Task: estimate the Stillinger-Weber (force field) result for zinc-blende ZnS (F-43m) (-1% uniaxial strain along [111]).
Answer: cell volume per atom 19.7 Å^3/atom
When unstrained ZnS (F-43m) is measured, the volume is 19.09 Å³/atom (diffraction).

Task: estimate the PET-OMat-S (machine-learned potential) result for double perovskite Ba2LiOsO6.
Answer: cell volume per atom 13.8 Å^3/atom
Experiment gives Ba2LiOsO6 (Fm-3m) a volume of 13.31 Å³/atom (diffraction).